trigonal Ba2AlCr2F11 [P32] was studied in r2SCAN+U, where its net magnetic moment μ equals 0.00 μB/atom. Na2Mg(SO4)2·4H2O [P21/c] was studied in r2SCAN meta-GGA, where its bulk modulus K equals 38 GPa. In experiments on it, the bulk modulus is 36 GPa (by x-ray diffraction under pressure, on a single crystal).